Calculated properties

Crystal & Symmetry & System & experiment & Functional & Remark & Result \\
\hline
Ti2FeMnO6 & R3, no. 146 & - & - & DFT-PBEsol & not the ground state & V/N 10 Å³ per atom \\
Mg3CdSeTe3 & P4/mmm, no. 123 & - & - & PET-OMat-S (machine-learned potential) & - & K0 52 GPa \\
Sn2Zn3Pt3 & Pmm2, no. 25 & +1% uniaxial strain along [100] & - & MACE-MPA-0 (machine-learned potential) & - & V/N 17 Å³ per atom \\
anatase hafnium oxide & I4_1/amd, no. 141 & - & - & DFT (LDA) & - & electron effective mass m* 0.58 m₀ \\
AgK2I3 & P-3m1, no. 164 & - & - & DFT (LDA) & - & elastic stiffness coefficient c13 20.83 GPa; elastic stiffness coefficient c33 33.44 GPa; elastic stiffness coefficient c44 16.16 GPa; ν_VRH 0.345 \\
TiHf3N4 & R-3m, no. 166 & +0.8% biaxial strain in the (10-10) plane & - & DFT-PBE & - & out-of-plane strain normal to (10-10) -0.549 % \\
CrTi2ZrC4 & C2/m, no. 12 & -0.5% biaxial strain in the (001) plane & - & DFT-PBEsol & - & V/N 10 Å³ per atom \\
hcp Sc & P63/mmc & - & volume 24.97 Å³/atom (diffraction) & DFT-PBE & - & V/N 25 Å³ per atom \\
AlGaSc2N4 & R3m, no. 160 & at 6 GPa & - & DFT (LDA) & - & V/N 10 Å³ per atom \\
FeMoB & Fmmm, no. 69 & - & - & DFT-PBE & - & V/N 11 Å³ per atom \\
Zr2Sr2Se3Te3 & Amm2, no. 38 & - & - & PET-OMat-S (machine-learned potential) & - & V/N 32 Å³ per atom \\
rhombohedral Bi & R-3m & - & density 9.8 g/cm³ (A7, 293 K), a = 4.546, c = 11.862 Å (rhombohedral, 298 K) & DFT-PBE & - & crystal density 9.438 g/cm^3; average nearest-neighbor distance 3.108 Å; a-axis lattice constant 4.584 Å; unit cell dimension c 12.12 Å; mean distance d_avg of the 3 nearest atoms from the Bi site 3.108 Å \\